Calculated properties

| compound | symmetry | system | functional | remark | result | experimental value |
|---|---|---|---|---|---|---|
| orthorhombic Ag-Cu-Sn compound Ag5CuSn2 | Pmm2, no. 25 | - | PW91 | without LO-TO splitting | highest zone-center phonon frequency 165 cm-1 | - |
| monoclinic tungsten titanium silicide (W3TiSi5) | Cm, no. 8 | - | TPSS | doubtful: it includes the strain energy of another functional's geometry | formation energy -0.3 eV/atom | - |
| CdSnO3 | C2/m | +1.2% uniaxial strain along [010] | TPSS | doubtful | hole mass (harmonic mean over directions) 2.706 m_e | - |
| monoclinic lanthanum tantalum oxide (LaTaO4) | C2/c, no. 15 | - | GGA-PBE | - | calculated band gap 4.1 eV | - |
| orthorhombic Nb2CN | Pmm2, no. 25 | (100) plane strained biaxially by -1% | GGA-PBE | - | density of states within about 0.2 eV of the Fermi level 0.535 states/eV per atom; mean Fermi velocity 3.695 10⁵ m/s; energy relative to the unstrained cell 4.700 meV/atom; mean in-plane stress, positive in tension -6.880 GPa | - |
| simple cubic Sb | - | R-3m symmetry prior to optimization | PBE+D3(BJ) | - | lattice constant a 3.053 Å; density 7.105 g/cm³; mean distance to the nearest neighbour 3.053 Å; shortest distance from Sb to another atom 3.053 Å | a = 3.16 Å (diffraction); Sb (R-3m): density = 6.691 g/cm³ (at STP) |
| rhombohedral GaBPSb | R3m, no. 160 | - | GGA-PBE | - | lowest optical phonon at the zone centre (negative if imaginary) 84.70 cm⁻¹ | - |
| α-LaC2 | - | - | r2SCAN meta-GGA | - | density of states within about 0.2 eV of the Fermi level 0.328 states/eV per atom; mean Fermi velocity 7.528 10⁵ m/s | - |
| tetragonal niobium nickel tin silicide (Nb8Ni2SnSi) | P422, no. 89 | (110) plane strained biaxially by +2.25% | r2SCAN meta-GGA | - | volume 17 Å³/atom | - |
| monoclinic tantalum titanium carbide (Ta4Ti3C7) | Cm, no. 8 | (001) plane strained biaxially by -2% | GGA-PBEsol | - | lattice constant a 13.24 Å; lattice constant b 3.045 Å; lattice constant c 7.662 Å; density 10.99 g/cm³; mean distance to the nearest neighbour 2.133 Å; shortest distance from C to its first shell of neighbours 2.100 Å | - |
| rhombohedral lead silicide (PbSi3) | R3m, no. 160 | - | SevenNet-0 (machine-learned potential) | doubtful: it relaxed to a cell whose proportions differ from the given one's by over 8% | lowest optical phonon at the zone centre (negative if imaginary) 59.44 cm⁻¹ | - |
| LaH2F | P6/mmm | -0.8% uniaxial strain along [11-20] | WC | - | volume 17 Å³/atom | - |